Formula & Symmetry & Case & experiment & Method & Remark & Result \\
\hline
AgCuInGaSe$_4$ & I$\bar{4}$ & - & - & r2SCAN meta-GGA & - & lattice constant a 5.903 angstrom; c lattice constant 11.35 angstrom \\
AgGaAl5 & P4/mmm & Hg substituting for Ga, 1 in 4 & - & r2SCAN meta-GGA & - & lattice constant a 3.957 angstrom; c lattice constant 7.914 angstrom; average bond length at the dopant site (12 nearest neighbors) 2.894 angstrom; relative change in mean atomic volume 1.486 % \\
LiSrCuF$_6$ & P312 & O$_{F}$, 1 in 18 & - & HSE06 hybrid DFT & - & lattice constant a 5.169 angstrom; c lattice constant 5.218 angstrom; average bond length at the dopant site (2 nearest neighbors) 2.016 angstrom; relative change in mean atomic volume 0.857 % \\
NbRuCo4 & F-43m & - & - & DFT (PBEsol) & - & lattice constant a 6.592 angstrom \\
Ba$_3$Sr$_2$Pt & - & (100)-oriented slab, about 9 Å thick (on the ordered crystal's own axes) & - & DFT (PBEsol) & - & lattice constant a 6.156 angstrom; unit-cell parameter b 21.87 angstrom; average nearest-neighbour interatomic distance 3.349 angstrom; vertical distance between the top and bottom atoms 6.800 angstrom \\
TiCrAs & P$\bar{6}$2m & - & - & r2SCAN meta-GGA & - & lattice constant a 6.592 angstrom; c lattice constant 3.321 angstrom \\
Ta$_4$NbIr$_5$ & P4/mmm & - & - & r2SCAN meta-GGA & - & lattice constant a 2.867 angstrom; c lattice constant 19.27 angstrom; theoretical density 18.65 g/cc; average nearest-neighbour interatomic distance 2.792 angstrom; shortest interatomic distance d$_{min}$ 2.782 angstrom \\
InAl$_8$ & I4/mmm & - & - & r2SCAN meta-GGA & - & lattice constant a 8.746 angstrom; c lattice constant 4.006 angstrom; theoretical density 3.584 g/cc; average nearest-neighbour interatomic distance 2.799 angstrom; shortest interatomic distance d$_{min}$ 2.754 angstrom \\
RbK₂Cl₃ & #71 & Ba dopant on a K site, 10% Ba-doped & - & r2SCAN meta-GGA & - & lattice constant a 4.571 angstrom; unit-cell parameter b 6.499 angstrom; c lattice constant 13.74 angstrom; average bond length at the dopant site (6 nearest neighbors) 3.099 angstrom; relative change in mean atomic volume 3.605 % \\
Ga$_3$NP$_2$ & Imm2 & As$_{P}$, 1 in 10 & - & r2SCAN meta-GGA & - & lattice constant a 3.642 angstrom; unit-cell parameter b 10.98 angstrom; c lattice constant 5.107 angstrom; average bond length at the dopant site (4 nearest neighbors) 2.399 angstrom; relative change in mean atomic volume 0.792 % \\
tetragonal Cu$_3$AsS$_4$ & - & In$_{As}$, 1 in 4 & - & r2SCAN meta-GGA & - & lattice constant a 5.273 angstrom; c lattice constant 10.59 angstrom; average bond length at the dopant site (4 nearest neighbors) 2.443 angstrom; relative change in mean atomic volume 1.517 % \\
CdSb$_2$Se$_4$ & C2/m & Hg$_{Sb}$, 1 in 12 & - & r2SCAN+D3(BJ) & - & lattice constant a 13.43 angstrom; unit-cell parameter b 4.018 angstrom; c lattice constant 7.196 angstrom; average bond length at the dopant site (6 nearest neighbors) 2.974 angstrom; relative change in mean atomic volume -3.688 % \\
Bi2O2ClBr & P4mm & - & - & r2SCAN+D3(BJ) & - & lattice constant a 3.906 angstrom; c lattice constant 7.763 angstrom; theoretical density 7.925 g/cc; average nearest-neighbour interatomic distance 2.585 angstrom; mean interlayer spacing ⟨d⟩ 7.763 angstrom \\
Sc$_2$MnS$_4$ & C2/m & Cu$_{Mn}$, 1 in 4 & - & r2SCAN meta-GGA & - & lattice constant a 13.54 angstrom; unit-cell parameter b 3.684 angstrom; c lattice constant 6.390 angstrom; average bond length at the dopant site (6 nearest neighbors) 2.556 angstrom; relative change in mean atomic volume -1.299 % \\
NbSe$_2$IBr & P$\bar{1}$ & Te$_{I}$, 1 in 6 & - & r2SCAN+D3(BJ) & - & lattice constant a 6.783 angstrom; unit-cell parameter b 6.916 angstrom; c lattice constant 7.681 angstrom; average bond length at the dopant site (2 nearest neighbors) 2.897 angstrom; relative change in mean atomic volume -0.613 % \\
beta′-Mg$_9$Si$_5$ & - & As$_{Si}$ (site 1 of 3), 1 in 10 & - & r2SCAN meta-GGA & - & lattice constant a 7.146 angstrom; c lattice constant 12.29 angstrom; average bond length at the dopant site (9 nearest neighbors) 2.846 angstrom; relative change in mean atomic volume 0.167 % \\
Ti$_8$Al$_4$CN$_3$ & P$\bar{3}$m1 & - & - & r2SCAN meta-GGA & - & lattice constant a 3.000 angstrom; c lattice constant 27.28 angstrom \\
Ta$_2$Sn$_3$S$_2$Se$_8$ & P3m1 & P$_{S}$ (next to 3 Ta), 1 in 6 & - & r2SCAN+D3(BJ) & - & lattice constant a 3.671 angstrom; c lattice constant 30.88 angstrom; average bond length at the dopant site (3 nearest neighbors) 2.446 angstrom; relative change in mean atomic volume 0.177 % \\
ZrCu$_2$Zn & Fm$\bar{3}$m & - & a = 6.18 Å (diffraction) & r2SCAN meta-GGA & - & lattice constant a 6.161 angstrom \\
W$_2$Mo$_2$Ir$_3$Pt & Pmm2 & - & - & r2SCAN meta-GGA & - & lattice constant a 4.448 angstrom; unit-cell parameter b 5.513 angstrom; c lattice constant 4.856 angstrom \\
TiO & P-62m & Ce substituting for Ti (6-fold site), 11.1% Ce & - & r2SCAN meta-GGA & - & lattice constant a 5.089 angstrom; c lattice constant 2.978 angstrom; average bond length at the dopant site (6 nearest neighbors) 2.304 angstrom; relative change in mean atomic volume 8.511 % \\
Ni3Si & Pm-3m & Sb substituting for Si, 1 in 8 & - & r2SCAN meta-GGA & - & lattice constant a 3.494 angstrom; average bond length at the dopant site (12 nearest neighbors) 2.546 angstrom; relative change in mean atomic volume 2.624 % \\
Cr$_3$Rh$_7$ & C2/m & - & - & DFT (PBEsol) & not the ground state & lattice constant a 13.51 angstrom; unit-cell parameter b 3.734 angstrom; c lattice constant 5.274 angstrom; theoretical density 11.19 g/cc; average nearest-neighbour interatomic distance 2.596 angstrom; β (conventional cell) 102.1 ° \\
RhAgP$_2$O$_8$ & C2/m & - & - & r2SCAN meta-GGA & - & lattice constant a 7.969 angstrom; unit-cell parameter b 5.208 angstrom; c lattice constant 6.946 angstrom; theoretical density 4.623 g/cc; average nearest-neighbour interatomic distance 1.613 angstrom; Ag–neighbour distance averaged over the 2 closest atoms 2.079 angstrom \\
MgCd$_5$Zn$_6$S$_9$Se$_3$ & Cm & close pair & - & HSE06 hybrid DFT & - & lattice constant a 6.952 angstrom; unit-cell parameter b 12.04 angstrom; c lattice constant 26.70 angstrom; minimum Mg–Mg separation 4.014 angstrom \\
PtPd$_4$InGe & P4/mmm & Ag$_{Pt}$, 1 in 4 & - & r2SCAN meta-GGA & - & lattice constant a 4.029 angstrom; c lattice constant 7.001 angstrom; average bond length at the dopant site (12 nearest neighbors) 2.864 angstrom; relative change in mean atomic volume 0.422 % \\
Zr$_2$MnIr$_2$NiAl$_2$ & P$\bar{4}$m2 & - & - & r2SCAN meta-GGA & - & lattice constant a 4.384 angstrom; c lattice constant 6.238 angstrom \\
Na$_2$ScCrO$_4$ & P2/m & - & - & HSE06 hybrid DFT & - & lattice constant a 5.283 angstrom; unit-cell parameter b 3.073 angstrom; c lattice constant 5.661 angstrom \\
In$_8$PAs$_3$Sb$_4$ & Pmm2 & Sn$_{In}$ (site 8 of 8), 1 in 16 & - & r2SCAN meta-GGA & - & lattice constant a 4.486 angstrom; unit-cell parameter b 4.478 angstrom; c lattice constant 25.22 angstrom; average bond length at the dopant site (4 nearest neighbors) 2.853 angstrom; relative change in mean atomic volume 0.902 % \\
β-BiNbO$_4$ & - & Ru$_{Nb}$ (site 1 of 2), 1 in 4 & - & HSE06 hybrid DFT & - & lattice constant a 5.535 angstrom; unit-cell parameter b 7.621 angstrom; c lattice constant 7.859 angstrom; average bond length at the dopant site (6 nearest neighbors) 1.946 angstrom; relative change in mean atomic volume -2.249 % \\
Sc$_2$NiAl$_8$ & P4/mmm & - & - & r2SCAN meta-GGA & - & lattice constant a 4.111 angstrom; c lattice constant 10.68 angstrom \\
K$_2$H$_4$CdCr$_2$O$_{10}$ & P$\bar{1}$ & Cs$_{K}$, 16.7% Cs & - & HSE06 hybrid DFT & - & lattice constant a 5.961 angstrom; unit-cell parameter b 6.597 angstrom; c lattice constant 7.811 angstrom; average bond length at the dopant site (9 nearest neighbors) 3.046 angstrom; relative change in mean atomic volume 2.324 % \\